Simulation summary

compound  symmetry  case  functional  result  expt.
Pr2HoTaN4  C2/c  -  PBEsol  V/N 14.1 A^3/atom  -
Ruddlesden–Popper SnCs₂I₂Cl₂  -  (110) surface plane  r2SCAN+rVV10  surface energy γ 0.15 J m⁻²  -
Be₅Ni₇  No. 164  -  r2SCAN  bulk modulus B_0 203 GPa  -
Na₂₄K₅  No. 217  dilute Cu solute  r2SCAN  Cu solution enthalpy 1.26 eV; Cu solution enthalpy at saturation 1.26 eV; Cu impurity relaxation volume Ω_rel -52.1 Å^3; solution enthalpy difference (at saturation minus from the element) 0.00 eV  -
Sr₅NaGeSe₅  No. 6  -  r2SCAN  bulk modulus B_0 38 GPa  -
CuLiO₂  No. 166  -  r2SCAN+U+rVV10  heat of formation -1.26 eV atom⁻¹  -
Al₁₃Li₁₂O₂₆  No. 1  -  r2SCAN  bulk modulus B_0 149 GPa  -
SrCoGe3  I4mm  -  r2SCAN  V/N 18.8 A^3/atom  -
Ta2RuPtAlSb  R3m  -  HSE06  theoretical smallest valence-to-conduction band separation at the same k-point 1.24 eV; theoretical E_gap with SO coupling 1.22 eV  -
HfTi2  P6/mmm  (30-31) surface  r2SCAN  surface energy γ 2.16 J m⁻²  -
AgSr₂AsI₂  No. 194  -  r2SCAN+rVV10  total magnetic moment per atom 0.00 Bohr magnetons per atom  -
AuBiO₂  No. 62  -  r2SCAN  bulk modulus B_0 63 GPa  -
ZrSc₂N₃  No. 139  (001) surface plane  r2SCAN  work function Φ 2.13 eV  -
Zn3Al2S6  C2  -  r2SCAN  V/N 20.4 A^3/atom  -
CeCmO₄  No. 123  -  r2SCAN  bulk modulus B_0 183 GPa  -
Hf₂MgN₃F  No. 166  -  r2SCAN+rVV10  bulk modulus B_0 164 GPa  -
Ni₃As₅  No. 36  -  r2SCAN  shear modulus G 64 GPa; E 165 GPa  -
Pt₄Er₃  No. 148  -  r2SCAN  heat of formation -1.38 eV atom⁻¹  -
Al₂BiO₃F₃  No. 62  -  r2SCAN+D4  shear modulus G 67 GPa; E 149 GPa  -
GaInPt₂  No. 11  -  r2SCAN  total magnetic moment per atom 0.00 Bohr magnetons per atom  -
ZnMg₁₃Ge₁₄Sb₂₇P  No. 1  anion: P  HSEsol  reaction energy for hydrolysis to PH₃ -1.69 eV per H₂O  -
LaYO2(O2)  P21/m  -  r2SCAN+rVV10  V/N 14.0 A^3/atom  -
LiGeSeS  No. 2  -  r2SCAN+D4  V/N 22.2 A^3/atom  -
PdCs₂I₂Cl₄  No. 139  -  HSEsol  V/N 32.2 A^3/atom  volume = 33.15 Å³/atom (diffraction)
PaY₂KO₆  No. 164  -  HSE06  theoretical E_g 4.52 eV  -
β-BeO  -  -  HSE06  theoretical smallest valence-to-conduction band separation at the same k-point 9.13 eV  BeO (wurtzite, P63mc): band gap = 10.6 eV
Sc₆MgC₂O₆  No. 225  -  r2SCAN  V/N 11.8 A^3/atom  -
RbBa2Pt8  Cm  -  r2SCAN  shear modulus G 52 GPa; E 136 GPa  -
Nb₃Mg₂Pb₄SbO₂₀  No. 38  -  HSE06  theoretical E_g 0.97 eV  -
AlGaO₃  No. 13  -  HSE06  V/N 9.1 A^3/atom  -
Mo₅W₄Se₂₀S₁₀  No. 5  -  r2SCAN with spin-orbit coupling  valence-band-edge spin splitting calculated with r²SCAN 22 meV; r²SCAN spin-splitting energy ΔE at the CBM 30 meV; linear spin-splitting coefficient at the conduction band minimum (r2SCAN) 0.39 eV Å; Rashba contribution to the spin texture at the conduction band edge (r2SCAN) 44 %; fraction of the CBM spin texture along a single axis (r2SCAN) 99 %  -
SnPtLu  No. 216  -  r2SCAN  heat of formation -1.12 eV atom⁻¹  -